Simulation summary

* CdZn2SeTe2 [P3m1]: r2SCAN meta-GGA (remark: doubtful) lattice thermal conductivity along the c axis at 300 K 3.626 W/(m K)
* 3R-WS2 [R3m]: r²SCAN+D3(BJ) (remark: doubtful: two programs disagree under rev-vdW-DF2) lattice thermal conductivity along the c axis at 300 K 3.574 W/(m K) [experimental value: WS2 (P63/mmc): thermal conductivity 2.9 W/(m K) (along c, 295 K, frequency-domain thermoreflectance)]
* InAl5N6 [P3m1]: r2SCAN meta-GGA (remark: doubtful) lattice thermal conductivity along the c axis at 300 K 33.11 W/(m K)
* ZnSiN2 (zinc silicon nitride) [R-3m]: DFT (PBEsol) (remark: doubtful) lattice thermal conductivity along the c axis at 300 K 5.625 W/(m K)
* Zn5S2Se2Te [R3m]: DFT (PBEsol) (remark: doubtful) lattice thermal conductivity along the c axis at 300 K 6.271 W/(m K)
* LiYOS [P4/nmm]: r2SCAN meta-GGA (remark: doubtful: two programs disagree under PBEsol) lattice thermal conductivity along the c axis at 300 K 3.591 W/(m K)
* Cd3Zn2S4Te [R3m]: r2SCAN meta-GGA (remark: doubtful) lattice thermal conductivity along the c axis at 300 K 4.369 W/(m K)
* TiGe2C3 [P63mc]: r2SCAN meta-GGA (remark: doubtful: two programs disagree under PBEsol) lattice thermal conductivity along the c axis at 300 K 52.53 W/(m K)
* Al2AsSb [P3m1], -1.2% biaxial strain in the (10-10) plane: DFT (PBEsol) (remark: doubtful) lattice thermal conductivity along the c axis at 300 K 18.66 W/(m K)
* Cd4SSeTe2 [R3m]: DFT (PBEsol) (remark: doubtful) lattice thermal conductivity along the c axis at 300 K 2.632 W/(m K)
* InGaPSb [P3m1]: r2SCAN meta-GGA (remark: doubtful) lattice thermal conductivity along the c axis at 300 K 7.956 W/(m K)
* Al3P2As [I-4m2], under biaxial strain of +1% in the (110) plane: DFT (PBEsol) (remark: doubtful) lattice thermal conductivity along the c axis at 300 K 30.15 W/(m K)
* beta-gallium monosulfide [P63/mmc]: r²SCAN+D3(BJ) (remark: doubtful) lattice thermal conductivity along the c axis at 300 K 1.970 W/(m K) [experimental value: thermal conductivity 10 W/(m K) (single crystal, in the basal plane, 295 K, steady-state heat flow)]
* Mg2Zn3S3Te2 [R3m]: DFT (PBEsol) (remark: doubtful) lattice thermal conductivity along the c axis at 300 K 2.724 W/(m K)
* Mg2CdO3 [P-3m1], under biaxial strain of -0.8% in the (10-10) plane: DFT (PBEsol) (remark: doubtful) lattice thermal conductivity along the c axis at 300 K 7.665 W/(m K)
* SbSeI (antimony selenide iodide) [P3m1]: r²SCAN+D3(BJ) (remark: doubtful) lattice thermal conductivity along the c axis at 300 K 0.716 W/(m K)
* Cd3Hg2S4Te [R3m]: DFT (PBEsol) (remark: doubtful; metallic, and in good metals electrons carry most of the heat; the lattice part leaves out scattering by electrons, so may be too high) lattice thermal conductivity along the c axis at 300 K 0.349 W/(m K)
* Al3B2Sb5 [R3m]: r2SCAN meta-GGA (remark: doubtful: the k-mesh, or the interpolation on it, may be too coarse) lattice thermal conductivity along the c axis at 300 K 17.05 W/(m K)
* 2H delafossite silver aluminium oxide: r2SCAN meta-GGA (remark: doubtful: two programs disagree under PBEsol) lattice thermal conductivity along the c axis at 300 K 36.55 W/(m K)
* InAl3AsP3 [R3m]: r2SCAN meta-GGA (remark: doubtful) lattice thermal conductivity along the c axis at 300 K 16.95 W/(m K)
* NaIrS2 [R-3m]: DFT (PBEsol) (remark: doubtful: two programs disagree under PBEsol) lattice thermal conductivity along the c axis at 300 K 1.773 W/(m K)
* BeCdSSe [R3m]: DFT (PBEsol) (remark: doubtful: two programs disagree under PBEsol) lattice thermal conductivity along the c axis at 300 K 5.769 W/(m K)
* B2NP [P-4m2], under biaxial strain of +2.4% in the (001) plane: DFT (PBEsol) (remark: doubtful) lattice thermal conductivity along the c axis at 300 K 57.48 W/(m K)
* Mg2Zn5Te7 [R3m]: DFT (PBEsol) (remark: doubtful) lattice thermal conductivity along the c axis at 300 K 5.660 W/(m K)
* MgI2 (magnesium diiodide) [P63mc]: rev-vdW-DF2 (remark: doubtful: two programs disagree under rev-vdW-DF2) lattice thermal conductivity along the c axis at 300 K 0.535 W/(m K)
* Cd4ZnSeTe4 [R3m]: r2SCAN meta-GGA (remark: doubtful: two programs disagree under PBEsol) lattice thermal conductivity along the c axis at 300 K 4.007 W/(m K)
* CsMgAs [P4/nmm]: r2SCAN meta-GGA (remark: doubtful: two programs disagree under PBEsol) lattice thermal conductivity along the c axis at 300 K 0.770 W/(m K)
* LiMgSb [P63mc]: DFT (PBEsol) (remark: doubtful: two programs disagree under PBEsol) lattice thermal conductivity along the c axis at 300 K 3.484 W/(m K)
* AlBN2 [R3m]: r2SCAN meta-GGA (remark: doubtful) lattice thermal conductivity along the c axis at 300 K 30.90 W/(m K)
* InBN2 [P-4m2], under biaxial strain of +1.5% in the (110) plane: r2SCAN meta-GGA (remark: doubtful: two programs disagree under PBEsol) lattice thermal conductivity along the c axis at 300 K 17.94 W/(m K)
* MgHgZn2S4 [R3m]: r2SCAN meta-GGA (remark: doubtful: two programs disagree under PBEsol) lattice thermal conductivity along the c axis at 300 K 0.577 W/(m K)
* ZnTe (zinc telluride) [R-3m]: r²SCAN+D3(BJ) (remark: doubtful: two programs disagree under rev-vdW-DF2) lattice thermal conductivity along the c axis at 300 K 1.136 W/(m K) [experimental value: ZnTe (F-43m): thermal conductivity 0.18 W/(cm K) (300 K, lattice part)]